1. LaO(O₂) (Cmcm): HSE06 hybrid DFT (remark: the magnetic order is undecided) largest atomic moment 0.34 μB, magnetisation 0.00 T, lead of parallel spins over the best other order 0.0 meV per magnetic atom
2. TaMnCo₄ (F4̄3m): r2SCAN meta-GGA largest atomic moment 3.61 μB, magnetisation 1.47 T, size of the spin polarisation at Fermi level 38 %, lead of parallel spins over the best other order 81 meV per magnetic atom
3. FeSiO₃ (C2/c): r²SCAN+U largest atomic moment 3.51 μB, magnetisation 0.00 T, lead of parallel spins over the best other order -1 meV per magnetic atom
4. Ho8Cr7O28(NO4) (I222): HSEsol (remark: 4f moments left out; the magnetic order is undecided) largest atomic moment 0.76 μB, magnetisation 0.14 T, lead of parallel spins over the best other order 1 meV per magnetic atom
5. ScMn₆Ga₂Ge₄ (P6̄m2): r2SCAN meta-GGA largest atomic moment 3.23 μB, magnetisation 0.00 T, size of the spin polarisation at Fermi level 0.00 %, lead of parallel spins over the best other order -14 meV per magnetic atom
6. gamma′-TiCo₃: r2SCAN meta-GGA largest atomic moment 1.33 μB, magnetisation 0.72 T, size of the spin polarisation at Fermi level 93 %
7. Sr₈Ca₁₅CrSb₁₆ (Cm): HSEsol largest atomic moment 3.84 μB, magnetisation 0.03 T
8. Fe₃AlGe (R3̄m): r2SCAN meta-GGA largest atomic moment 2.42 μB, magnetisation 0.00 T, size of the spin polarisation at Fermi level 0.00 %, lead of parallel spins over the best other order -12 meV per magnetic atom
9. CePd₂Si₂ (I4/mmm): r2SCAN meta-GGA largest atomic moment 0.85 μB, magnetisation 0.00 T, size of the spin polarisation at Fermi level 0.00 %, lead of parallel spins over the best other order -8 meV per magnetic atom; vs observed: ordered moment = 0.62 μB (ThCr2Si2-type tetragonal, for Ce, neutron diffraction)
10. Ca8La8Co7PdNb8O48 (P1): HSE06 hybrid DFT (remark: the magnetic order is undecided) largest atomic moment 2.63 μB, magnetisation 0.04 T
11. monoclinic wolframite-type CuWO₄: r2SCAN meta-GGA largest atomic moment 0.68 μB, magnetisation 0.00 T, lead of parallel spins over the best other order -15 meV per magnetic atom; vs observed: CuWO4 (triclinic cuproscheelite, P-1): ordered moment = 0.67 μB (for Cu)
12. La₂Ni₃Ge (P6̄m2): r2SCAN meta-GGA (remark: the magnetic order is undecided) largest atomic moment 0.35 μB, magnetisation 0.04 T, size of the spin polarisation at Fermi level 3 %, lead of parallel spins over the best other order 0.0 meV per magnetic atom
13. Na₄RuO₄ (I4/m): r2SCAN meta-GGA (remark: the magnetic order is undecided) largest atomic moment 1.00 μB, magnetisation 0.00 T, lead of parallel spins over the best other order 0.0 meV per magnetic atom
14. Zn₇MnIn₁₆O₃₂ (P4̄3m): r²SCANh (remark: the magnetic order is undecided) largest atomic moment 4.13 μB, magnetisation 0.08 T
15. Ca3Co16SnO32 (R3m): r²SCAN+U largest atomic moment 1.02 μB, magnetisation 0.00 T, lead of parallel spins over the best other order -4 meV per magnetic atom
16. Hg8Cd7MoTe8S8 (P1): r²SCAN+rVV10 largest atomic moment 1.96 μB, magnetisation 0.04 T